Calculated properties

When Se (P21/c) is measured, the volume is 30.13 Å³/atom (diffraction). Se (space group C2/m) was studied in HSE06+D3(BJ), where its V/N equals 24.9 Å³ per atom.
KTlMnSnI6 (space group R3) (on the lattice of TlAgMnSnI6) was studied in r²SCAN, where its net magnetization equals 0.50 μB/atom.
Ti2Ni3Si4 (space group P-3m1) was studied in PBEsol, where its V/N equals 13.9 Å³ per atom.
Within LDA, MoIr2 (space group P6/mmm) is found to have a near-Fermi-level density of states (DOS, window half-width ≈ 0.2 eV) of 0.945 states/eV per atom and an average Fermi velocity of 5.285 10⁵ m/s.
Hg4SeS3 (space group Cmmm) was studied in SevenNet-0 (machine-learned potential), where its E_form equals 0.03 eV per atom.
Within PET-OMat-S (machine-learned potential), Ti4Fe5Ga (space group P4/mmm) is found to have a K_0 of 176 GPa.
Within SevenNet-l3i5 (machine-learned potential), Ti3Si (space group Fm-3m) is found to have a V/N of 15.5 Å³ per atom.
Within PBEsol+DMFT, MnCoGe (space group Pnma) is found to have a largest long-lived d-shell local moment in the paramagnetic state of 3.261 μB and a largest unscreened (instantaneous) d-shell local moment of 3.471 μB.
NpAsS (space group P4/nmm) (+1% biaxial strain in the (001) plane) was studied in r²SCAN+SOC, where its near-Fermi-level density of states (DOS, window half-width ≈ 0.2 eV) equals 0.674 states/eV per atom, its maximum local spin moment equals 3.534 μB and its largest absolute orbital contribution to an atom's magnetic moment equals 1.424 μB.
BaNi4InO7 (space group F-43m) was studied in MACE-MPA-0 (machine-learned potential), where its elastic tensor component C11 equals 105.4 GPa, its elastic tensor component C12 equals 79.95 GPa and its elastic tensor component C44 equals -48.72 GPa.
Within PBEsol, La8Bi2Te4SeS (space group C2/m) is found to have a lowest zone-centre optic mode frequency (negative when imaginary) of 47.38 1/cm.
Within PBEsol, Al3W3Mo2 (space group Cmm2) is found to have a computed bandgap of 0.00 eV.
Experiment gives Ru (P63/mmc) a volume of 13.55 Å³/atom (diffraction). Ru (space group R-3m) was studied in PET-OMat-S (machine-learned potential), where its V/N equals 13.8 Å³ per atom.
Within rev-vdW-DF2, SnGe2SSe5 (space group Cm) (+2.4% biaxial strain in the (001) plane, other dimensions held) (remark: doubtful: the gap is so narrow that the bands may be crossed or inverted) is found to have a computed E_g (direct) of 0.341 eV.
Within PBEsol, Ag8Al (space group I4/mmm) is found to have a V/N of 16.5 Å³ per atom.
C2Br6Zn (space group P21/c) (at 2 GPa) was studied in rVV10, where its computed E_g (direct) equals 2.058 eV.
Within rMS-RPBEl, BaOsF6 (space group R-3m) (remark: doubtful: it includes the strain energy of another functional's geometry) is found to have an E_form of -2.29 eV per atom.
MnRu (space group Pm-3m) (using the MnFe cell parameters) was studied in MGGAC, where its net magnetization equals 1.54 μB/atom.
MnVSe3 (space group P2_1/m) (ε_biax = +2.25% in the (001) plane) was studied in optB86b-vdW, where its near-Fermi-level density of states (DOS, window half-width ≈ 0.2 eV) equals 0.663 states/eV per atom and its maximum local spin moment equals 3.388 μB.
Sn8Ge7Si (space group P3m1) (+1.5% biaxial strain in the (11-20) plane) was studied in r²SCAN, where its cell parameter a equals 4.352 Å, its lattice constant c equals 28.92 Å, its theoretical density equals 5.268 g/cm^3, its mean nearest-neighbor separation equals 2.621 Å, its minimum distance from Si to its nearest neighbors equals 2.625 Å and its d_max from Si to its first coordination shell equals 2.656 Å.
Ca2MnO3 (space group Immm) was studied in HSE06, where its strong-absorption edge at α = 10 × 10⁴ cm⁻¹ equals 5.991 eV, its 589 nm reflectivity equals 10.74 %, its index of refraction at 589 nm equals 1.975, its optical constant k at λ = 589 nm equals 0.000, its index of refraction at 193 nm equals 1.742 and its optical constant k at λ = 193 nm equals 1.039.
VS2 (space group Fmm2) was studied in r²SCAN-L, where its net magnetization equals 0.31 μB/atom.
Measurements on SiO2 (amorphous, fused silica) find a band gap of 9.0 eV (298 K). Within HSE06, coesite (SiO2) is found to have a computed bandgap of 7.69 eV.
SrAuGa6 (space group P4/mmm) was studied in optB88-vdW, where its near-Fermi-level density of states (DOS, window half-width ≈ 0.2 eV) equals 0.325 states/eV per atom.